Computed values

Formula, Symmetry, Case, Method, Remark, Result, measured
BN, P-6m2, "-4.5% biaxial strain in the (0001) plane, other dimensions held", non-SCC DFTB+LJ (tight binding), -, calculated energy band gap 4.07 eV, unstrained BN (P-6m2): optical gap = 6.04 eV (deep-UV cryogenic micro-photoluminescence of the exciton)
antifluorite K₂O, Fm3̄m, -, DFT (PBEsol), doubtful, mean linear expansion coefficient α at 300 K 33.12 ppm/°C; thermodynamic Grüneisen parameter γth at 300 K 1.687, -
ScInGaN₃, P3m1, -, GW (G0W0@PBE), -, calculated energy band gap 2.55 eV, -
LiF, -, at a pressure of 3 GPa, WC, -, mean atomic volume 8.0 A^3/atom, LiF (Fm-3m) at ambient pressure: volume = 8.17 Å³/atom (diffraction)
HfTiC, R3m, -, DFT (PBEsol), -, θD from the mean sound velocity 406.7 K, -
Hf₂VCN₂, P3m1, -, r2SCAN+rVV10, -, mean atomic volume 10.8 A^3/atom, -
CoAl3, P4/mmm, -, rSCAN, -, DOS within ~0.2 eV of EF 0.398 states/eV per atom; Fermi velocity averaged over the Fermi surface 6.257 10⁵ m/s, -
ordered Ta₀.₅Nb₀.₅C, P6̄m2, -, MACE-MPA-0 (machine-learned potential), -, bulk modulus B0 304 GPa, -
NiAl, P4/mmm, in the NiCu lattice, DFT (PBEsol), -, DOS within ~0.2 eV of EF 0.397 states/eV per atom; Fermi velocity averaged over the Fermi surface 6.080 10⁵ m/s; largest on-site spin moment 0.000 μ_B; direction-averaged Drude plasma frequency 6.983 eV; unscreened plasma energy in the basal plane 5.815 eV; unscreened plasma frequency along c 8.868 eV, -
wurtzite Si₀.₅Ge₀.₅, P6₃mc, under biaxial strain of -1.6% in the (0001) plane, DFT (r2SCAN), -, effective mass of electrons 0.26 m0, -
rock-salt PbSe, Fm3̄m, +3.6% uniaxial deformation along [001], GW (G0W0@PBEsol), -, calculated lowest direct bandgap 0.653 eV, "unstrained PbSe (rocksalt, Fm-3m): smallest direct gap = 0.29 eV (300 K, direct)"
ordered Ga₀.₅Sc₀.₅N, P3m1, -, PET-OMAD-S (machine-learned potential), -, mean atomic volume 12.8 A^3/atom, -
KTiS2, P-3m1, -, DFT (PBEsol), -, orientation-averaged ρλ product 17.48 10⁻¹⁶ Ω m²; ρ0λ within the basal plane 12.40 10⁻¹⁶ Ω m²; c-axis resistivity–mean free path product 95.98 10⁻¹⁶ Ω m²; Poisson's ratio from the Hill-averaged bulk and shear moduli 0.247; polycrystalline longitudinal sound velocity 5.971 km s⁻¹; transverse sound velocity vt of the polycrystalline aggregate 3.460 km s⁻¹, -
GaBAsSb, R3m, under biaxial strain of +2.4% in the (0001) plane, DFT (PBEsol), -, shear modulus (VRH average) 54.86 GPa; Young's modulus E in the Hill approximation 130.3 GPa; elastic stiffness c11 143.6 GPa; elastic stiffness c12 28.29 GPa; elastic stiffness c13 27.01 GPa, -
δ-HAlO₂, Pmn2₁, under biaxial strain of +1.5% in the (001) plane, r2SCAN+rVV10, -, strain energy per atom 3.876 meV per atom; mean in-plane stress (negative in compression) 6.318 GPa, -
InP, -, -1% uniaxial deformation along [111], PET-MAD-S 1.6 (machine-learned potential), -, mean κ_lat (T = 300 K) 69.90 W/(m·K); κL perpendicular to c at 300 K 70.50 W/(m·K); c-axis component of the lattice thermal conductivity tensor at 300 K 68.69 W/(m·K); average lattice thermal conductivity of the isotopically pure crystal at 300 K 70.58 W/(m·K), "unstrained InP (F-43m): thermal conductivity = 68 W/(m K) (300 K, handbook value); unstrained InP (cubic, F-43m): thermal conductivity = 68 W/(m K) (300 K); unstrained InP (zincblende, F-43m): thermal conductivity = 68 W/(m K) (298 K)"
ZrNbN₂, P6̄m2, -, DFT (PBE), -, calculated energy band gap 0.00 eV, -
3C-SiC, F-43m, at 20 GPa, PW91, -, effective mass of electrons 0.28 m0, "SiC (zincblende, F-43m) at ambient pressure: electron mass = 0.31 m_e"
V₂WCN₂, P3m1, -, DFT (PBEsol), -, calculated energy band gap 0.00 eV, -
ordered Li₂Se₀.₅S₀.₅, R3̄m, periodic 1/1 multilayer, PET-OMat-S (machine-learned potential), -, formation energy per atom -1.31 eV per atom, -
ordered Hf₀.₅Ti₀.₅N, P6̄m2, -, DFT (r2SCAN), -, formation energy per atom -1.80 eV per atom, -
Al2AsSb, P-4m2, -2% biaxial strain in the (001) plane, DFT (PBEsol), -, elastic stiffness c33 105.8 GPa; elastic stiffness c44 42.08 GPa; strain energy per atom 6.293 meV per atom; mean in-plane stress (negative in compression) -1.982 GPa; Poisson's ratio from the Hill-averaged bulk and shear moduli 0.287; polycrystalline longitudinal sound velocity 5.224 km s⁻¹, -
SrAlGeH, P3m1, -, PET-OMAD-S (machine-learned potential), -, formation energy per atom -0.54 eV per atom, -
BeZnS2, P-4m2, +1% uniaxial strain along [100], DFT (r2SCAN), -, effective mass of electrons 0.41 m0, -